First-principles data

formula  space group  measured  method  result
magnesium gallium telluride MgGa2Te4  P21  -  r2SCAN+rVV10  net spin moment 0.00 μ_B/atom
TlF (thallium fluoride)  Cmcm  TlF (Pma2): volume 20.52 Å³/atom (diffraction)  DFT-PBE  cell volume per atom 26.2 Å^3/atom
LaRh6In4 intermetallic  P-6m2  -  DFT-r2SCAN  net spin moment 0.00 μ_B/atom
rubidium scandium sulfide RbScS2  R-3m  volume 23.98 Å³/atom (293 K, diffraction)  r2SCAN+rVV10  cell volume per atom 24.0 Å^3/atom
ScCoGa  Pnma  -  DFT-r2SCAN  E_form -0.44 eV per atom
strontium ytterbium arsenide Sr2Yb7As6  R-3  -  DFT-PBE  E_form -1.08 eV per atom
Mn2Al2Si  P4/nmm  -  DFT-r2SCAN  cell volume per atom 13.8 Å^3/atom
Mg2ScRuO6  P1  -  DFT-r2SCAN  E_form -2.52 eV per atom
LiAuI4  Pc  -  optB86b-vdW  E_form -0.41 eV per atom
lithium scandium molybdenum oxide LiScMo3O8  P3m1  -  r2SCAN+U  E_form -2.36 eV per atom
Hf3SiC2  P63/mmc  -  DFT-r2SCAN  cell volume per atom 14.5 Å^3/atom
K2PdI4  P4/mmm  -  r2SCAN+rVV10  net spin moment 0.00 μ_B/atom